First-principles data

Q: What does WC give for B3 ZnO (-1.5% biaxial strain parallel to (110))?
A: The calculated minimum direct band gap is 0.589 eV.
Experimentally, unstrained ZnO (zinc blende, F-43m) has a band gap of 3.27 eV.

Task: estimate the DFT (LDA) result for tetragonal Cs1 F6 Rb2 Sc1 (space group I4/m, No. 87) (+2.4% (110) biaxial strain, out-of-plane dimension fixed) (remark: doubtful).
Answer: directional harmonic mean hole mass ⟨1/m_h*⟩⁻¹ 3.184 m_0

Q: What does PET-MAD-S 1.6+D3(BJ) (machine-learned potential) give for Janus SnSSe (space group P3m1, No. 156)?
A: The G_VRH is 20.78 GPa, the E_Hill is 52.75 GPa, the C11 is 116.4 GPa, the C12 is 41.90 GPa, the C13 is 14.47 GPa and the C33 is 35.99 GPa.

Q: What does DFT (LDA) give for trigonal Al2 C1 Hf4 N1 (space group P-3m1, No. 164)?
A: The atomic volume is 15.4 A^3/atom.

Task: estimate the PET-OMAD-S (machine-learned potential) result for tetragonal Al2 As2 Ga1 P1 (space group I-4m2, No. 119) (+3% biaxial strain parallel to (001)).
Answer: atomic volume 22.6 A^3/atom

Q: What does rSCAN give for cubic Ni1 Pt1 Si1 (space group F-43m, No. 216) (pressurized to 2.5 GPa)?
A: The D(E) averaged from about 0.2 eV below to about 0.2 eV above E_F is 0.559 states/eV per atom and the average Fermi velocity is 7.261 10⁵ m/s.

Task: estimate the DFT-PBEsol result for monoclinic O5 Ta2 (space group Cm, No. 8).
Answer: ΔH_f -2.87 eV atom⁻¹
When O5 Ta2 (phase not stated) is measured, the formation enthalpy is -486 kcal/mol, or -3.011 eV/atom (298 K).

Task: estimate the DFT (LDA) result for GeZnSSe (space group Amm2).
Answer: ΔH_f -0.26 eV atom⁻¹

Task: estimate the r2SCAN+rVV10 result for tetragonal Hg2 S1 Te1 (space group P-4m2, No. 115) (+1.5% [001] uniaxial strain).
Answer: atomic volume 30.3 A^3/atom

Q: What does PBE+D3(BJ) give for cubic F1 K3 Te1 (space group Pm-3m, No. 221) (+2.4% biaxial strain parallel to (001))?
A: The average electron effective mass is 0.28 m_0.

Q: What does DFT-PBEsol give for trigonal Al1 Ga1 In2 O4 (space group P-3m1, No. 164)?
A: The crystallographic density D_x is 6.638 g/cm3, the mean nearest-neighbour distance is 2.040 Å, the cell parameter a is 2.947 Å, the cell length c is 12.98 Å and the mean distance d_avg of the 2 nearest atoms from the In site is 2.256 Å.

Task: estimate the PET-MAD-S 1.6 (machine-learned potential) result for cubic Laves phase LaAl2 (space group Fd-3m).
Answer: atomic volume 22.6 A^3/atom

Q: What does DFT-PBEsol give for monoclinic Ca1 Cd1 Mg2 S4 (space group Cm, No. 8)?
A: The calculated minimum direct band gap is 2.551 eV.

Task: estimate the DFT-PBEsol result for tetragonal As1 In3 Sb2 (space group I-4m2, No. 119).
Answer: atomic volume 32.5 A^3/atom

Task: estimate the DFT-PBEsol result for alpha-quartz-type CO2.
Answer: ΔH_f -0.88 eV atom⁻¹

Q: What does PW91 give for rhombohedral Co1 O2 Zn1 (space group R-3m, No. 166) (initial structure: C2/m)?
A: The magnetic moment is 0.75 Bohr magnetons per atom.

Task: estimate the PET-MAD-S 1.6 (machine-learned potential) result for monoclinic Al2 Mg3 N4 (space group C2/c, No. 15) (+3% [001] uniaxial strain).
Answer: elastic strain energy 4.381 meV/atom and applied uniaxial stress (σ > 0 for tension) 4.485 GPa

Task: estimate the DFT-PBEsol result for a two-dimensional crystal of Pt1 S1 Se1 (remark: doubtful).
Answer: E_vac − E_F 4.74 eV

Task: estimate the DFT-PBEsol result for tetragonal Ag1 Ca2 Co1 (space group P4/mmm, No. 123).
Answer: cell parameter a 3.441 Å, cell length c 7.210 Å, crystallographic density D_x 4.803 g/cm3, mean nearest-neighbour distance 2.978 Å, shortest center-to-vertex distance in the Ag coordination polyhedron 3.139 Å and longest Ag bond length in the first coordination shell 3.605 Å

Q: What does PBE+D3(BJ) give for CuAu-I ordered InGaAs2 (space group P-4m2) (-1.5% uniaxial strain along [110])?
A: The elastic strain energy is 0.937 meV/atom and the applied uniaxial stress (σ > 0 for tension) is -0.791 GPa.

Task: estimate the PBE+SOC result for a sheet of NiTa2S4.
Answer: D(E) averaged from about 0.2 eV below to about 0.2 eV above E_F 0.528 states/eV per atom

Q: What does DFT-PBEsol give for tetragonal Al3 In1 (space group I4/mmm, No. 139) (+1% biaxial strain parallel to (001))?
A: The cell parameter a is 4.273 Å.

Task: estimate the DFT-PBEsol result for tetragonal Ca2 Fe1 O6 Ti1 (space group P4/mmm, No. 123).
Answer: D(E) averaged from about 0.2 eV below to about 0.2 eV above E_F 0.186 states/eV per atom, degree of spin polarisation around E_F -60.47 %, G_VRH 104.4 GPa, E_Hill 262.9 GPa, C11 331.3 GPa and C12 100.2 GPa

Task: estimate the GFN1-xTB (tight binding) result for trigonal Ga1 In1 P2 (space group P3m1, No. 156) (-1.2% biaxial strain parallel to (0001)).
Answer: atomic volume 23.7 A^3/atom

Q: What does DFT-PBE give for trigonal S3 Se1 Zn4 (space group P3m1, No. 156)?
A: The average electron effective mass is 0.16 m_0.

Q: What does DFT-PBE give for orthorhombic Ba1 O3 Ti1 (space group Amm2, No. 38) (-1.6% [100] uniaxial strain)?
A: The cell parameter a is 3.918 Å, the b is 5.854 Å, the cell length c is 5.917 Å, the crystallographic density D_x is 5.706 g/cm3, the mean nearest-neighbour distance is 2.059 Å and the shortest center-to-vertex distance in the Ba coordination polyhedron is 2.786 Å.
Experimentally, Ba1 O3 Ti1 (Amm2) has a = 3.99, b = 5.669, c = 5.682 Å (diffraction, on the paper's own axes). Experimentally, unstrained Ba1 O3 Ti1 (perovskite, P4mm) has a density of 6 g/cm³ (approximate).

Task: estimate the vdW-DF result for rhombohedral Cd1 Pb1 Se1 Te1 (space group R3m, No. 160).
Answer: atomic volume 31.6 A^3/atom

Task: estimate the SevenNet-l3i5+D3(BJ) (machine-learned potential) result for In2GeSiO7 (space group Cm) (remark: without LO-TO splitting).
Answer: ω_max(Γ) 1043 cm⁻¹

Task: estimate the DFT-PBEsol result for orthorhombic Au1 Pb2 Sn2 (space group Ccc2, No. 37) (+2% biaxial strain parallel to (001)).
Answer: calculated VBM–CBM gap 0.00 eV

Q: What does DFT-PBEsol give for tetragonal Ca2 F6 Sr1 (space group I4/mmm, No. 139)?
A: The cell parameter a is 3.910 Å, the cell length c is 16.69 Å, the crystallographic density D_x is 3.666 g/cm3, the mean nearest-neighbour distance is 2.382 Å, the shortest center-to-vertex distance in the Ca coordination polyhedron is 2.370 Å and the longest Ca bond length in the first coordination shell is 2.374 Å.

Task: estimate the DFT-r2SCAN result for tetragonal In1 S1 (space group I4/mcm, No. 140).
Answer: cell parameter a 7.877 Å, cell length c 6.609 Å, crystallographic density D_x 4.758 g/cm3, mean nearest-neighbour distance 2.697 Å, shortest center-to-vertex distance in the S coordination polyhedron 2.494 Å and longest S bond length in the first coordination shell 2.494 Å
Experiment gives In1 S1 (orthorhombic, Pnnm) a density of 5.2 g/cm³ (298 K).

Task: estimate the PET-OMat-S (machine-learned potential) result for rhombohedral Cl12 Cs4 Hf1 Ti1 (space group R-3m, No. 166).
Answer: G_VRH 3.77 GPa, E_Hill 9.81 GPa, C11 13.46 GPa, C12 5.69 GPa, C13 5.35 GPa and C33 14.48 GPa